compound; space group; system; method; remark; result; expt.
trigonal ZrSeTe; P3m1; 2D slab, number of layers: 5; PW91; doubtful; electron work function 4.86 eV; -
tetragonal tungsten silicide; I4/mmm; neutral missing W atom (v_W), 27-atom cell, W-rich growth conditions; PBEsol; -; E_form 3.40 eV; -
half-Heusler lithium zinc nitride; -; (110) surface plane, 6.9 Å thick film; HSE06@PBE; -; calculated minimum direct band gap 1.536 eV; bulk LiZnN (F-43m): band gap 1.98 eV (photoacoustic spectroscopy)
graphite (C); P63/mmc; -; rVV10; -; "a 2.470 Å; c-axis lattice parameter 6.735 Å"; a = 2.46, c = 6.74 Å (graphite)